According to r2SCAN, monoclinic BaLaAgO3 (P21/m) has a calculated smallest direct gap of 3.25 eV.
According to HSE06, tetragonal Sr2InTaO6 (I4/m) has a calculated smallest direct gap of 5.92 eV, a calculated fundamental gap including spin–orbit effects of 5.90 eV and a calculated lowest direct bandgap including spin-orbit interaction of 5.90 eV. Experiment gives Sr2InTaO6 (P21/c) a band gap of 3.84 eV (powder, diffuse reflectance).
According to HSE06, tetragonal NiPd3S4 (P42/m) has a calculated smallest direct gap of 1.36 eV and a calculated fundamental gap including spin–orbit effects of 1.05 eV.
At the HSE06 level, tetragonal Li2CN2 (I4/mmm) shows a calculated smallest direct gap of 4.89 eV and a calculated fundamental gap including spin–orbit effects of 4.88 eV.
According to HSE06, orthorhombic RbAsO2 (Pbcm) has a calculated smallest direct gap of 5.18 eV and a calculated fundamental gap including spin–orbit effects of 5.18 eV.
According to HSE06, monoclinic FeBO3 (P21/c) has a calculated smallest direct gap of 3.83 eV.
According to HSE06, trigonal Np2H2IBr3 (P3m1) has a calculated smallest direct gap of 3.21 eV.
According to r²SCAN+rVV10, C7H5AlCl2O2 (P-1) has a calculated smallest direct gap of 3.40 eV.
According to HSE06, tetragonal Rb3BeH5 (I4/mcm) has a calculated smallest direct gap of 4.49 eV and a calculated fundamental gap including spin–orbit effects of 4.46 eV.
At the HSE06 level, monoclinic AlVTe2O8 (P21/c) shows a calculated smallest direct gap of 3.94 eV, a calculated fundamental gap including spin–orbit effects of 3.93 eV and a calculated lowest direct bandgap including spin-orbit interaction of 3.93 eV. Experimentally, it has a band gap of 2.9 eV (UV-vis diffuse reflectance).
According to HSE06, monoclinic Li5RhO4 (P2/m) has a calculated smallest direct gap of 3.34 eV and a calculated fundamental gap including spin–orbit effects of 3.34 eV.
At the HSE06 level, monoclinic Li3Mg2AuO6 (C2/m) shows a calculated smallest direct gap of 3.77 eV, a calculated fundamental gap including spin–orbit effects of 3.62 eV and a calculated lowest direct bandgap including spin-orbit interaction of 3.80 eV.
At the HSE06 level, triclinic Ti(N3)Cl3 (P-1) shows a calculated smallest direct gap of 3.62 eV and a calculated fundamental gap including spin–orbit effects of 3.55 eV.
At the HSE06 level, hexagonal MnMoN2 (P63/mmc) shows a calculated smallest direct gap of 1.74 eV.
At the r2SCAN level, orthorhombic TlCaBiO4 (Imma) shows a calculated smallest direct gap of 1.93 eV and a calculated fundamental gap including spin–orbit effects of 1.39 eV.
At the HSE06 level, rhombohedral LiYSe2 (R-3m) shows a calculated smallest direct gap of 3.66 eV, a calculated fundamental gap including spin–orbit effects of 2.28 eV and a calculated lowest direct bandgap including spin-orbit interaction of 3.57 eV.
At the HSE06 level, HgSb2S4 (C2/m) shows a calculated smallest direct gap of 1.79 eV, a calculated fundamental gap including spin–orbit effects of 1.76 eV and a calculated lowest direct bandgap including spin-orbit interaction of 1.76 eV.
At the HSE06 level, rhombohedral La3PdO6 (R-3) shows a calculated smallest direct gap of 2.71 eV.
At the HSE06 level, hexagonal ordered KZnAs0.5P0.5 (P-6m2) shows a calculated smallest direct gap of 1.39 eV and a calculated fundamental gap including spin–orbit effects of 1.30 eV.
At the HSE06 level, Ca2MgSb2 (P21/c) shows a calculated smallest direct gap of 1.34 eV, a calculated fundamental gap including spin–orbit effects of 1.19 eV and a calculated lowest direct bandgap including spin-orbit interaction of 1.19 eV.
At the HSE06 level, Cs2CaPu3O12 (P-1) shows a calculated smallest direct gap of 2.51 eV.
According to r2SCAN, tetragonal HfSnO4 (I41/a) has a calculated smallest direct gap of 3.83 eV and a calculated fundamental gap including spin–orbit effects of 3.83 eV.
At the GW (G0W0 from r²SCAN) level, rhombohedral BiSbTe2S (R3m) shows a calculated smallest direct gap of 0.68 eV, a quasiparticle weight at the valence band maximum of 0.76 and a QP weight at the CBM of 0.78.
At the HSE06 level, rhombohedral Sr2YBiO6 (R-3) shows a calculated smallest direct gap of 4.04 eV, a calculated fundamental gap including spin–orbit effects of 4.00 eV and a calculated lowest direct bandgap including spin-orbit interaction of 4.09 eV.
At the HSE06 level, monoclinic K4(O2)Br3 (C2/c) shows a calculated smallest direct gap of 2.81 eV.
According to HSE06, monoclinic Co2V2O5(SeO3)2 (P21/m) has a calculated smallest direct gap of 2.83 eV.
According to HSE06, tetragonal Zr2TiPt4Sb4 (I-42m) has a calculated smallest direct gap of 1.72 eV, a calculated fundamental gap including spin–orbit effects of 1.11 eV and a calculated lowest direct bandgap including spin-orbit interaction of 1.61 eV.
At the HSE06 level, monoclinic Rb2Ce2MnSe6 (C2/m) shows a calculated smallest direct gap of 1.43 eV.
At the HSE06 level, triclinic C14H14B2N2O12Pt (P-1) shows a calculated smallest direct gap of 3.08 eV, a calculated fundamental gap including spin–orbit effects of 2.82 eV and a calculated lowest direct bandgap including spin-orbit interaction of 2.82 eV.
At the HSE06 level, Ca3Ta2O8 (I41/a) shows a calculated smallest direct gap of 5.87 eV, a calculated fundamental gap including spin–orbit effects of 5.83 eV and a calculated lowest direct bandgap including spin-orbit interaction of 5.86 eV.
At the HSE06 level, orthorhombic MgBr2·H2O (Pnma) shows a calculated smallest direct gap of 5.77 eV, a calculated fundamental gap including spin–orbit effects of 5.62 eV and a calculated lowest direct bandgap including spin-orbit interaction of 5.62 eV.
At the HSE06 level, rhombohedral Ag6MgF8 (R-3) shows a calculated smallest direct gap of 2.49 eV and a calculated fundamental gap including spin–orbit effects of 2.28 eV.